Computed values

Q: What does r2SCAN+D3(BJ) give for NaAgF2 [P2_1/m, monoclinic] (+2% uniaxial deformation along [100], cell otherwise fixed)?
A: The frequency of the lowest Γ-point optical mode (negative values denote imaginary frequencies) is 67.58 cm⁻¹, the average ε_∞ is 2.855 and the long-wavelength refractive index n_∞ averaged over polarisation directions is 1.690.

Task: estimate the PET-MAD-S 1.6 (machine-learned potential) result for HfTi3Zr4N2 [Fmmm].
Answer: bulk modulus K 135 GPa

Q: What does MACE-MPA-0 (machine-learned potential) give for Cu2CdGeSeTe3 [Cm, monoclinic] (-1.5% biaxial strain parallel to (001))?
A: The average volume per atom is 28 Å^3/atom.

Task: estimate the N12 result for Mg4CuAg [P4/mmm, tetragonal].
Answer: average volume per atom 18 Å^3/atom

Task: estimate the GGA-PBEsol result for Ni2Cu2Al [I4/mmm, tetragonal] (under biaxial strain of +2% in the (001) plane, other dimensions fixed).
Answer: density of states N(E) averaged over approximately E_F ± 0.2 eV 0.468 states/eV per atom, strain energy per atom 10.03 meV/atom and average in-plane normal stress (+ tensile, − compressive) 6.727 GPa

Task: estimate the DD-r2SCANH result for Zr4PdPt3Ge4 [P-43m].
Answer: calculated minimum direct band gap 1.331 eV

Task: estimate the LDA result for Y4AlGaSi4 [C2/m].
Answer: E_f -0.8 eV per atom

As measured, BS (rhombohedral (r-BS), R-3m) has an optical gap of 3.1 eV (powder, absorption onset at 400 nm, p-type, UV-vis absorption).
Task: estimate the HSE06+D3(BJ) result for BS (boron monosulfide) [Fmm2, orthorhombic].
Answer: calculated energy gap 3.0 eV

Task: estimate the WC result for Rb3RhH6 [Fm-3m, cubic] (-0.8% strain applied along the [110] axis).
Answer: strain energy per atom 0.089 meV/atom and uniaxial tensile stress (negative in compression) -0.256 GPa

Task: estimate the GGA-PBEsol result for K4CdAsP [R3m, rhombohedral].
Answer: bulk modulus K 17 GPa

Q: What does HSE06+D3(BJ) give for Bi3AsSe6 [R3m, rhombohedral]?
A: The calculated minimum direct band gap is 0.558 eV.

Q: What does PET-MAD-S 1.6 (machine-learned potential) give for chalcopyrite CuGaTe2 [I-42d]?
A: The max. Γ phonon freq. (computed cell) is 201.2 cm⁻¹.

Q: What does HSE06 give for LuCuO2 [P6_3/mmc, hexagonal]?
A: The calculated minimum direct band gap is 4.158 eV.

Q: What does r²SCAN give for ordered Cd0.125Zn0.875S0.625Se0.375 [P3m1, trigonal]?
A: The frequency of the lowest Γ-point optical mode (negative values denote imaginary frequencies) is 26.50 cm⁻¹, the average ε_∞ is 5.799 and the long-wavelength refractive index n_∞ averaged over polarisation directions is 2.408.

Task: estimate the PET-OMat-S (machine-learned potential) result for Fe8Co2InSn [I4/mmm, tetragonal].
Answer: stiffness matrix element C44 83.14 GPa, Poisson's ratio from the Hill-averaged bulk and shear moduli 0.239, aggregate compressional wave velocity V_P 4.536 km/s, transverse elastic wave velocity in the polycrystal 2.658 km/s and θ_D from elastic constants 374.4 K

Task: estimate the r²SCAN result for NaTl2AlF6 [Fm-3m, cubic].
Answer: frequency of the lowest Γ-point optical mode (negative values denote imaginary frequencies) 55.61 cm⁻¹

When unstrained LaAlO3 (R-3c) is measured, the refractive index is 2 (at 1240 nm, spectroscopic ellipsometry). When unstrained LaAlO3 (perovskite, R-3c) is measured, the electronic permittivity is 4.51 (single crystal, FTIR reflectivity with factorized TO-LO fit).
Task: estimate the SG4 result for rhombohedral LaAlO3 [R-3c] (-3% biaxial strain in the (0001) plane).
Answer: frequency of the lowest Γ-point optical mode (negative values denote imaginary frequencies) -97.21 cm⁻¹, average ε_∞ 4.842, long-wavelength refractive index n_∞ averaged over polarisation directions 2.200 and birefringence Δn (n_e − n_o) -0.004

Task: estimate the r2SCAN+rVV10 result for BeO (beryllium oxide) [P4_2/mnm, tetragonal] (-1% biaxial strain parallel to (110)).
Answer: strain energy per atom 2.665 meV/atom and average in-plane normal stress (+ tensile, − compressive) -5.163 GPa

Q: What does r²SCAN give for Hf2AlSi2 [Immm, orthorhombic] (+0.8% biaxial strain parallel to (010))?
A: The longest Hf–neighbour distance in the first coordination sphere is 3.436 Å and the strain component in the direction normal to (010) is -0.783 %.

Q: What does HISS give for MgPd5 [Cmmm, orthorhombic] (under biaxial strain of +2.4% in the (001) plane, other dimensions fixed)?
A: The density of states N(E) averaged over approximately E_F ± 0.2 eV is 0.542 states/eV per atom, the strain energy per atom is 15.06 meV/atom and the average in-plane normal stress (+ tensile, − compressive) is 6.138 GPa.

Task: estimate the PBEsol on HSE06 bands with spin–orbit coupling result for InGaAlN3 [Cm, monoclinic] (+0.8% biaxial strain parallel to (010)).
Answer: orientation-averaged electron mobility at room temperature 1043 cm²/Vs, mean electron mobility in the plane of strain at room temperature 1059 cm²/Vs, cross-plane electron mobility (normal to the strained plane, 300 K) 1010 cm²/Vs, directionally averaged hole mobility at room temperature 39.88 cm²/Vs, μ_p (∥ strained plane, avg., 300 K) 10.24 cm²/Vs and out-of-plane hole mobility at room temperature (normal to the strain plane) 99.15 cm²/Vs

Task: estimate the HSE06 result for LaCu4Pd [F-43m, cubic] (remark: without LO-TO splitting).
Answer: highest phonon wavenumber at q = 0 (without LO–TO splitting) 246 cm⁻¹

Q: What does r²SCAN give for Ca2SrCl6 [P-62m, hexagonal]?
A: The E_f is -2.7 eV per atom.

Task: estimate the r²SCAN result for YNiGe [P6_3/mmc, hexagonal] (remark: doubtful: it relaxed to a cell whose proportions differ from the given one's by over 8%).
Answer: bulk modulus K 101 GPa

Task: estimate the GGA-PBEsol result for Cs3NaAuI2Cl [Pm, monoclinic].
Answer: E_f -1.3 eV per atom

Q: What does optB88-vdW give for Nb3Ru4Mo [P4/mmm, tetragonal] (constrained to the Nb3W4Mo lattice)?
A: The density of states N(E) averaged over approximately E_F ± 0.2 eV is 1.670 states/eV per atom.

Q: What does GGA-PBEsol give for Ag2Sc2S3Se [C2] (+2% biaxial strain in the (001) plane)?
A: The frequency of the lowest Γ-point optical mode (negative values denote imaginary frequencies) is 20.46 cm⁻¹, the average ε_∞ is 7.188 and the long-wavelength refractive index n_∞ averaged over polarisation directions is 2.681.

Task: estimate the PET-OMat-S (machine-learned potential) result for W5Cu [Cmmm, orthorhombic].
Answer: isotropic shear modulus μ (Hill approximation) 84.73 GPa, VRH Young's modulus 228.7 GPa, Poisson's ratio from the Hill-averaged bulk and shear moduli 0.349, aggregate compressional wave velocity V_P 4.595 km/s, transverse elastic wave velocity in the polycrystal 2.210 km/s and θ_D from elastic constants 295.6 K

Q: What does HSE06 give for Al4TiGeO10 [Amm2, orthorhombic]?
A: The calculated energy gap is 5.1 eV.

Q: What does WC give for Mg3ZnTe4 [P-43m] (+4.5% biaxial strain in the (111) plane)?
A: The strain energy per atom is 25.66 meV/atom and the average in-plane normal stress (+ tensile, − compressive) is 2.725 GPa.

Task: estimate the r²SCAN result for Ba2ZrSnO6 [Fm-3m].
Answer: lattice thermal conductivity (κ_xx + κ_yy + κ_zz)/3 at room temperature 9.019 W/mK and average lattice thermal conductivity of the isotopically pure crystal at room temperature 9.136 W/mK

Task: estimate the LDA result for PtNi5 [P-6m2, hexagonal] (-1.5% biaxial strain parallel to (0001)).
Answer: magnetization M 0.5 μ_B/atom